First-principles data

| Compound | Symmetry | Theory | Cell volume per atom [Å³ per atom] | expt. |
|---|---|---|---|---|
| Ni3V2O8 | R-3m | r2SCAN+U | 10.7 | Ni3V2O8 (Cmce): volume = 10.74 Å³/atom (diffraction) |
| Na3GaS3 | P21/c | r2SCAN meta-GGA | 22.4 | - |
| 3R-TaS2 | - | r2SCAN+rVV10 | 19.6 | TaS2 (Fmm2): volume = 35.06 Å³/atom (diffraction) |
| Fe4Pt3Au | P4/mmm | DFT (PBE) | 14.3 | - |